Computed values

HSE06@PBE predicts that SiH (P-3m1) has a calculated band gap of 2.7 eV.
HSE06@PBE predicts that AlGa₂N₃ (I-4m2) (+1.5% shear strain between [100] and [001]) has a calculated band gap of 3.7 eV. When AlGa2N3 (alloy, P63mc) is measured, the band gap is 4.09 eV (film, photoluminescence peak).
DFT-PBEsol gives layered TiLiO₂ (R-3m) (+1.6% uniaxial strain along [1-100], other dimensions held) a calculated band gap of 0.0 eV.
DFT (r2SCAN) predicts that rhombohedral BTO has a calculated band gap of 2.9 eV. In experiments on BaTiO3 (P4mm), the band gap is 3.05 eV (ceramic, 298 K).
DFT-PBEsol predicts that MoZrN₂ (C2/m) (+1.6% biaxial strain in the (001) plane, other dimensions held) has a calculated band gap of 0.0 eV.
DFT-PBE gives Al2AsSb (Cm) a calculated band gap of 0.7 eV.
RPBE gives a sheet of HfSnTe4 a calculated band gap of 0.0 eV.
hybrid DFT (HSE06) gives ordered Ge₀.₂₅Sn₀.₇₅O₂ (P2/m) a calculated band gap of 2.8 eV.
revTPSS gives PbSnBa₂O₆ (P4/mmm) a calculated band gap of 0.0 eV.
hybrid DFT (HSE06) predicts that a freestanding sheet of SnSSe has a calculated band gap of 1.7 eV.
DFT-PBEsol predicts that In₂Ag₂Au (Aea2) (at 2 GPa) has a calculated band gap of 0.0 eV.
DFT (r2SCAN) predicts that ReTiSi (P-62m) (+3% uniaxial strain along [0001], other dimensions held) has a calculated band gap of 0.0 eV.
HSE06@PBE predicts that ordered Mg₀.₅Zn₀.₅Se₀.₂₅Te₀.₇₅ (Fmm2) (-1.5% uniaxial strain along [100]) has a calculated band gap of 2.3 eV.
WC gives β-quartz silicon dioxide a calculated band gap of 5.8 eV. Experiment gives SiO2 (quartz, P3121) a band gap of 9.0 eV (approximate).
DFT-PBEsol gives kesterite copper zinc tin sulfide (+4.5% shear strain between [001] and [110]) (remark: doubtful: the gap is so narrow that the bands may be crossed or inverted) a calculated band gap of 0.1 eV.
DFT-PBE predicts that zincblende scandium mononitride (at 4.5 GPa) has a calculated band gap of 2.4 eV. As measured, ScN (Fm-3m) at ambient pressure has a band gap of 0.9 eV.
hybrid DFT (HSE06) predicts that stannite copper cadmium tin selenide (I-42m) (at 4 GPa) has a calculated band gap of 0.4 eV. Measurements on Cu2CdSnSe4 (I-42m) at ambient pressure find a band gap of 0.96 eV.
TASK gives Ba2SnTiO6 (Fm-3m) a calculated band gap of 3.5 eV.
GW (G0W0 from PBE) gives GaScYN₃ (P3m1) (-1.2% biaxial strain in the (0001) plane) a calculated band gap of 1.5 eV.
hybrid DFT (HSE06) predicts that InBNSb (R3m) has a calculated band gap of 0.0 eV.
WC+SOC gives CsCl-type cesium hydride a calculated band gap of 2.4 eV. In experiments on CsH (Fm-3m), the band gap is 4.4 eV (at zero pressure).
mBJ gives galaxite (manganese aluminum oxide) (-2.4% biaxial strain in the (001) plane) a calculated band gap of 4.0 eV.
DFT-PBE predicts that ErRuNiSi2 (I-4m2) has a calculated band gap of 0.0 eV.
hybrid DFT (HSE06) predicts that a freestanding sheet of MoTiSe₄ (on the lattice of WMoSe4) has a calculated band gap of 0.0 eV.